Computed values

[GGA-PBE] CuO (101) (space group P4₂/mmc), 5.1 Å film: mean distance to the nearest neighbour = 1.859 Å, distance between the film's outermost nuclei = 3.594 Å, shortest distance between two atoms = 1.833 Å
[r²SCAN] Mo2CoS4 (space group C2/m): density of states within about 0.2 eV of the Fermi level = 0.395 states/eV per atom
[GGA-PBE] IrPtO4 (space group P-421m), (100) surface, 4.6 Å film: mean distance to the nearest neighbour = 1.953 Å, distance between the film's outermost nuclei = 4.240 Å, shortest distance between two atoms = 1.923 Å
[GGA-PBEsol] CdSbS2Br (space group C2/m) (remark: doubtful: it includes the strain energy of another functional's geometry): energy of formation = -0.56 eV per atom
[PBE+D3(BJ)] HfZrS₃Se (space group Cm), free-standing 2D crystal, 1 layer: cleavage energy = 0.40 J/m²
[HSE06@PBE] SnGeO₄ (010) (space group Cmmm), 6.6 Å film: theoretical smallest direct gap = 2.920 eV
[optB86b-vdW] alpha-Ta₂C (101̄0), 10.7 Å film (remark: doubtful: it includes the strain energy of another functional's geometry): surface energy = 3.98 J/m²
[GGA-PBE] LiSnTeSe (space group R3m), Br on the Se site (BrSe), 25% Br: lattice constant a = 4.173 Å, lattice constant c = 20.80 Å, mean distance from the doped site to its 6 nearest neighbours = 2.953 Å, change in volume per atom = 3.816 %
[GGA-PBE] CsGaS₂-mC16, neutral Cs self-interstitial (Csᵢ), 32-atom cell: net spin moment of the cell = 1 μB, largest spin moment on one atom = 0.201 μB
[optB88-vdW] PbSnSe₂ (space group R3̄m): energy of formation = -0.55 eV per atom
[HSE06@PBE] rutile-type SiO₂ (110), 14.8 Å film: ionization potential = 9.26 eV [measured: SiO2 (amorphous): ionisation energy = 9.4 eV]
[GGA-PBE] SnGe₂ (space group P3m1) (remark: doubtful): density of states within about 0.4 eV of the Fermi level = 0.085 states/eV per atom
[GGA-PBE] monoclinic HfO₂ (space group P2₁/c): theoretical smallest direct gap = 4.049 eV [measured: smallest direct gap = 5.61 eV (monoclinic, powder, 300 K, diffuse reflectance)]
[RPBE] CsCl-type SiRu (space group Pm3̄m) (remark: doubtful: it includes the strain energy of another functional's geometry): energy of formation = -0.55 eV per atom [measured: SiRu (phase not stated): formation enthalpy = -67 kJ/mol (298 K)]
[GGA-PBEsol] Ga₃As₂Sb (010) (space group Imm2), 12.3 Å film: surface energy = 0.69 J/m²
[PBEsol+D3(BJ)] 4H-SnS₂ (space group P6₃mc), free-standing 2D crystal, 1 layer: theoretical band gap = 1.51 eV [measured: bulk SnS2 (4-layer polytype, P63mc): band gap = 2.22 eV (optical absorption)]